First-principles data

Calculations on GaB3N2P2 [Pm, monoclinic] with HSE06 yield a calculated band gap of 0.0 eV. Calculations on Nb4CrMoB4 [P4/m, tetragonal] with r²SCAN yield a c33 of 503.6 GPa, a c44 of 216.3 GPa, a Hill-averaged Poisson ratio of 0.205, a longitudinal sound speed in the polycrystalline material of 8.246 km/s, an isotropic aggregate VS of 5.023 km/s and a θD from elastic constants of 725.1 K. With MS-B86bl, we obtain for Ba4Fe [Pm-3m] a density of electronic states g(E) within roughly 0.2 eV on either side of the Fermi level of 0.832 states/eV per atom, a degree of spin polarisation around EF of -4.44 % and a largest local magnetic moment (spin contribution) of 2.693 μ_B. Calculations on Zr5Ga2C3 [R-3m, rhombohedral] with r²SCAN yield a cell length a of 3.340 Å, a length of lattice vector c of 50.47 Å, a theoretical density of 6.454 g/cm^3 and a mean nearest-neighbour (NN) spacing of 2.430 Å. With SCAN, we obtain for CaCdOS [P63mc, hexagonal] (+0.5% uniaxial strain along [0001]) an average volume per atom of 20 Å³/atom. With r²SCAN, we obtain for Ca3MgO [Pm-3m, cubic] an average volume per atom of 24 Å³/atom. Calculations on ZnPbHg6S8 [Pm] (on the lattice of ZnPbHg6Se8) with HSE06 yield a calculated direct band gap of 1.291 eV. Calculations on Bi2O2S [Pnnm, orthorhombic] (at 4.5 GPa) with r²SCAN yield an average volume per atom of 17 Å³/atom. Experimentally, Ta (P-421m) has a volume of 18.44 Å³/atom (295 K, diffraction). Calculations on Ta [Pm-3n, cubic] with AM05 yield an average volume per atom of 18 Å³/atom. Calculations on Rh2Al2Si [P-3m1, trigonal] with SCAN yield a calculated band gap of 0.0 eV. With r²SCAN, we obtain for ScCuOS [R-3m, rhombohedral] a formation energy of -2.1 eV per atom. Experiment gives CuZr (Pm-3m) a = 3.262 Å (CsCl type). Experiment gives CuZr (amorphous) a density of 7.3 g/cm³. Calculations on CsCl-type CuZr with PBEsol yield a cell length a of 3.225 Å, a theoretical density of 7.663 g/cm^3 and a mean nearest-neighbour (NN) spacing of 2.793 Å. Calculations on post-aragonite CaCO3 with HSE06 yield a calculated band gap of 6.3 eV. With SevenNet-l3i5 (machine-learned potential), we obtain for Fe3Ir2PdNi6 [Pmm2, orthorhombic] (+2.4% biaxial strain in the (001) plane) an E(ε) − E(0) of 9.129 meV/atom and a ⟨σ∥⟩ (tension positive) of 4.746 GPa. With PBEsol, we obtain for RbMg4Bi3 [P4/mmm] a θD from elastic constants of 158.3 K. With optB88-vdW, we obtain for SrCaAu2In8 [Pmm2, orthorhombic] a density of electronic states g(E) within roughly 0.4 eV on either side of the Fermi level of 0.427 states/eV per atom. Calculations on Eu2Rh2Al8SiGe3 [I4mm, tetragonal] (at 8 GPa) with PBEsol yield a magnetic moment of 0.9 μB/atom. Calculations on InB7P6As2 [P3m1, trigonal] with vdW-DF2 yield a density of electronic states g(E) within roughly 0.4 eV on either side of the Fermi level of 0.120 states/eV per atom. Calculations on TaW7 [Immm, orthorhombic] with WC yield a density of electronic states g(E) within roughly 0.2 eV on either side of the Fermi level of 0.375 states/eV per atom. With LDA, we obtain for La4TiAsTe2 [P2/m, monoclinic] a density of electronic states g(E) within roughly 0.2 eV on either side of the Fermi level of 0.981 states/eV per atom, a degree of spin polarisation around EF of 25.37 % and a largest local magnetic moment (spin contribution) of 2.216 μ_B. Calculations on Ba2CoAgN [P4/mmm, tetragonal] with r²SCAN yield a K0 of 61 GPa. With HSE06, we obtain for YCl3 [P63/m] a calculated band gap of 5.4 eV. Calculations on Ni2BC [P21/m, monoclinic] with PBEsol yield a density of electronic states g(E) within roughly 0.4 eV on either side of the Fermi level of 0.413 states/eV per atom and an E − E(Amm2 ordering) of 15.69 meV/atom. With HSE06, we obtain for wolframite-type ScTaO4 [P2/c, monoclinic] (+1.2% uniaxial strain along [010]) an average volume per atom of 12 Å³/atom. Calculations on NbPd6Cu [Amm2, orthorhombic] (+2% biaxial strain in the (010) plane) with HSE06 yield a calculated band gap of 0.0 eV. With r²SCAN, we obtain for UPb [Pm-3m] a density of electronic states g(E) within roughly 0.2 eV on either side of the Fermi level of 1.093 states/eV per atom, a mean magnitude of the group velocity on the Fermi surface of 3.250 10⁵ m/s, a degree of spin polarisation around EF of 51.02 % and a largest local magnetic moment (spin contribution) of 3.002 μ_B. With r²SCAN, we obtain for KBa2BiO5 [Immm, orthorhombic] (-1% biaxial strain in the (010) plane) an electron effective mass m* of 0.76 m₀. Calculations on NaTiHfTe4 [Cm, monoclinic] with PBEsol yield a formation energy of -0.8 eV per atom. Calculations on Fe14CoIn [Cmmm, orthorhombic] with PBEsol yield a magnetic moment of 2.1 μB/atom. Calculations on In2Al3AsBi4 [R3m] with r²SCAN yield an average volume per atom of 33 Å³/atom. With r²SCAN, we obtain for Ca2Ir2Al [Immm, orthorhombic] (+0.75% uniaxial strain along [001]) a calculated band gap of 0.0 eV. With r²SCAN, we obtain for B-Ta2O5 (-4.5% uniaxial strain along [100]) (remark: doubtful) a hole conductivity effective mass (directional harmonic mean) of 4.223 m₀.